CsCoO₂ (space group I4̄2d) was studied in r2SCAN+U, where its net magnetic moment μ equals 0.00 μ_B/atom.

Within r2SCAN+U, Ba₄Mn₃O₁₀ (space group Cmce) is found to have a max. atomic moment of 2.55 μ_B, a magnetic polarization J of 0.00 T and a min(E_non-FM) − E_FM of -20 meV per magnetic atom. As measured, it has an ordered moment of 2.23 μB (orthorhombic, zigzag chains of face-sharing trimers, powder, for Mn, neutron diffraction).